Computed values

Formula & Symmetry & System & observed & Method & Remark & Result \\
\hline
TaNiGa & I4mm & - & - & GGA-PBEsol & - & DOS within ~0.2 eV of E$_F$ 0.514 states/eV per atom; ⟨v$_F$⟩ 4.735 10⁵ m/s; Hill shear modulus 78.57 GPa; aggregate Young's modulus Y (VRH) 207.9 GPa; elastic stiffness coefficient c$_{11}$ 279.8 GPa; elastic stiffness coefficient c$_{12}$ 146.5 GPa \\
D019 Fe$_3$Ga & - & - & Fe3Ga (Fm-3m): ordered moment 1.7 μB (for Fe) & MS-B86bl & - & DOS within ~0.2 eV of E$_F$ 0.552 states/eV per atom; spin polarization P close to the Fermi level -44.70 %; largest on-site spin moment 2.376 μB \\
Lu2ZrRh & P4/mmm & on the lattice of Hf2ZrRh & - & MS2 & - & DOS within ~0.2 eV of E$_F$ 0.961 states/eV per atom; ⟨v$_F$⟩ 3.347 10⁵ m/s \\
Hf$_2$MoSiC$_4$ & P3m1 & uniaxial [1$\bar{1}$00] strain of +2.25% & - & r2SCAN meta-GGA & - & DOS within ~0.2 eV of E$_F$ 0.278 states/eV per atom; E$_{strain}$ 4.223 meV atom⁻¹; axial stress under uniaxial loading (tensile positive) 4.359 GPa \\
YCo2Ge2 & I4/mmm & -3% biaxial strain in the (001) plane & - & DFT-LDA & - & DOS within ~0.2 eV of E$_F$ 0.470 states/eV per atom; E$_{strain}$ 21.18 meV atom⁻¹; mean in-plane stress σ$_∥$ (positive = tensile) -7.990 GPa \\
Sr$_2$VWO$_6$ & Fm$\bar{3}$m & - & - & vdW-DF-cx & not the ground state & DOS within ~0.2 eV of E$_F$ 0.398 states/eV per atom; spin polarization P close to the Fermi level 30.24 %; largest on-site spin moment 0.758 μB \\
Co$_3$Al$_2$Ge$_2$ & Immm & -1% (100) biaxial strain & - & r2SCAN meta-GGA & - & DOS within ~0.2 eV of E$_F$ 0.420 states/eV per atom; E$_{strain}$ 2.446 meV atom⁻¹; mean in-plane stress σ$_∥$ (positive = tensile) -3.019 GPa \\
Hf$_3$ZrAl$_2$ & P$\bar{3}$m1 & using the Hf$_3$NbAl$_2$ cell parameters & - & PBEsol+SOC & - & DOS within ~0.2 eV of E$_F$ 0.913 states/eV per atom \\
Cd2Sn2S3Te & Amm2 & on the lattice of Pb2Sn2S3Te & - & r2SCAN+rVV10 & - & DOS within ~0.2 eV of E$_F$ 0.077 states/eV per atom \\
Ti$_3$Pt$_2$Ga & P4/mmm & - & - & optB88-vdW & - & DOS within ~0.2 eV of E$_F$ 1.036 states/eV per atom; Hill shear modulus 76.68 GPa; aggregate Young's modulus Y (VRH) 199.2 GPa; elastic stiffness coefficient c$_{11}$ 261.1 GPa; elastic stiffness coefficient c$_{12}$ 109.3 GPa; elastic stiffness coefficient c$_{13}$ 121.0 GPa \\
Rh$_3$Ir & Pm$\bar{3}$m & - & - & HSE06 hybrid DFT & - & DOS within ~0.2 eV of E$_F$ 0.882 states/eV per atom; ⟨v$_F$⟩ 6.542 10⁵ m/s \\
W$_2$NbIr & P4$_2$/mmc & - & - & optB88-vdW & - & DOS within ~0.2 eV of E$_F$ 1.149 states/eV per atom \\
Bi$_3$Sb$_2$S & P$\bar{3}$m1 & - & - & DFT-LDA & - & DOS within ~0.2 eV of E$_F$ 0.538 states/eV per atom; Hill shear modulus 20.59 GPa; aggregate Young's modulus Y (VRH) 56.01 GPa; elastic stiffness coefficient c$_{11}$ 101.9 GPa; elastic stiffness coefficient c$_{12}$ 55.01 GPa; elastic stiffness coefficient c$_{13}$ 55.49 GPa \\
CV$_2$ & P$\bar{3}$m1 & uniaxial [11$\bar{2}$0] strain of +1.2% & - & GGA-PBEsol & doubtful: the cells may differ in a second way, such as a distortion that only some of them made, so their differences needn't come from the stated change & DOS within ~0.2 eV of E$_F$ 0.519 states/eV per atom; ⟨v$_F$⟩ 3.410 10⁵ m/s; axial stress under uniaxial loading (tensile positive) -1.389 GPa \\
ZrRhAl$_2$ & Cmcm & - & - & MGGAC & - & DOS within ~0.2 eV of E$_F$ 0.524 states/eV per atom \\
Ti5Ta & P-62m & - & - & GGA-PBEsol & - & DOS within ~0.2 eV of E$_F$ 1.491 states/eV per atom \\
Rh$_2$In$_2$Sn & P$\bar{3}$m1 & -1.5% (0001) biaxial strain & - & mBEEF & - & DOS within ~0.2 eV of E$_F$ 0.396 states/eV per atom; E$_{strain}$ 7.833 meV atom⁻¹; mean in-plane stress σ$_∥$ (positive = tensile) -3.784 GPa \\
ScZrSi2Sb2 & P4mm & - & - & GGA-PBEsol & - & DOS within ~0.2 eV of E$_F$ 0.453 states/eV per atom; Hill shear modulus 76.81 GPa; aggregate Young's modulus Y (VRH) 183.4 GPa; elastic stiffness coefficient c$_{11}$ 180.8 GPa; elastic stiffness coefficient c$_{12}$ 62.40 GPa; elastic stiffness coefficient c$_{13}$ 58.59 GPa \\
RuAgO$_3$ & Pmmm & - & - & HSE06 hybrid DFT & - & DOS within ~0.2 eV of E$_F$ 0.161 states/eV per atom \\
MgCu$_2$Zn & Fm$\bar{3}$m & - & - & GGA-PBEsol & - & DOS within ~0.2 eV of E$_F$ 0.264 states/eV per atom; ⟨v$_F$⟩ 12.26 10⁵ m/s; Hill shear modulus 37.58 GPa; aggregate Young's modulus Y (VRH) 100.5 GPa; elastic stiffness coefficient c$_{11}$ 118.3 GPa; elastic stiffness coefficient c$_{12}$ 95.46 GPa \\
CuSnGe$_2$O$_6$ & R3 & - & - & r2SCAN meta-GGA & - & DOS within ~0.2 eV of E$_F$ 0.263 states/eV per atom \\
PtZrSe$_3$Te & P3m1 & - & - & r2SCAN+rVV10 & - & DOS within ~0.2 eV of E$_F$ 0.140 states/eV per atom \\
CrB-type nickel monoboride & - & -4.5% [010] uniaxial strain, lateral dimensions fixed & - & AM05 & - & DOS within ~0.2 eV of E$_F$ 0.275 states/eV per atom; ⟨v$_F$⟩ 4.593 10⁵ m/s; E$_{strain}$ 29.50 meV atom⁻¹; axial stress under uniaxial loading (tensile positive) -28.61 GPa \\
NbZrGe$_2$As$_2$ & P4mm & - & - & optB88-vdW & - & DOS within ~0.2 eV of E$_F$ 0.292 states/eV per atom \\